Calculated properties

compound, space group, case, method, remark, result, lab value
Cu₄SnP₁₀, "R3m, rhombohedral", -, PBE, -, volume 19 Å³/atom, -
NaBiS₂, "P4/mmm, tetragonal", at 2 GPa, PW91, -, calculated band gap 0.0 eV, "NaBiS2 (alloy, Fm-3m): band gap 1.4 eV (nanostructure, optical absorption)"
SnSi₆C₇, "R3m, rhombohedral", at 2 GPa, PET-OMat-S (machine-learned potential), -, volume 11 Å³/atom, -
LaBiFe2O6, R3, "+1.6% biaxial strain in the (0001) plane, other dimensions held", HSE06, -, largest spin moment on one atom 4.060 μB, -
HfZrMo₄, "F-43m, cubic", at 10 GPa, MACE-MPA-0 (machine-learned potential), -, lowest optical phonon at the zone centre (negative if imaginary) 120.0 cm⁻¹, -
AuNiCu₄Ga₄, "P4mm, tetragonal", -, PBE, doubtful: it includes the strain energy of another functional's geometry, formation energy 0.0 eV/atom, -
NiRuCl₆, "C2, monoclinic", -, PBE+D3(BJ), -, density of states within about 0.2 eV of the Fermi level 0.538 states/eV per atom; largest spin moment on one atom 1.182 μB, -
C, "Fd-3m, cubic", -2% (001) biaxial strain, CHGNet 0.3.0 (machine-learned potential), -, lowest optical phonon at the zone centre (negative if imaginary) 1087 cm⁻¹, -
rhombohedral LaAlO3, R-3c, +1% uniaxial strain along [0001], PBEsol, without LO-TO splitting, highest zone-center phonon frequency 749 cm-1, -
Sn₂GeSi, "P-4m2, tetragonal", -, r²SCAN+rVV10, -, shear modulus (Hill average) 39.15 GPa; Young's modulus (Hill average) 97.13 GPa; elastic constant C11 121.0 GPa; elastic constant C12 22.50 GPa; elastic constant C13 43.74 GPa, -
Ti₂Sn₃O₁₀, "Cmmm, orthorhombic", +4.5% shear deformation between [001] and [010], rigid-ion Morse (force field), -, energy relative to the unstrained cell 8.128 meV/atom; shear stress 5.108 GPa, -
BaSr₂Ti₃O₉, "P-3m1, trigonal", +0.75% (0001) biaxial strain, PBEsol, -, volume 12 Å³/atom, -
Pd₃Cd₃Sb₂, "Pm, monoclinic", -, revPBE, -, density of states at the Fermi level 0.393 states/eV per atom, -
HfZrO₄, "Cmmm, orthorhombic", uniaxial [100] strain of +1%, WC, -, volume 13 Å³/atom, -
In₂Al₅P₂Sb₅, "Cm, monoclinic", -, PBEsol, -, mean distance from the Al site to its 4 nearest neighbours 2.585 Å, -
HfSi₃O₈, "P-4m2, tetragonal", at 12 GPa, AM05, -, calculated smallest direct gap 4.076 eV, -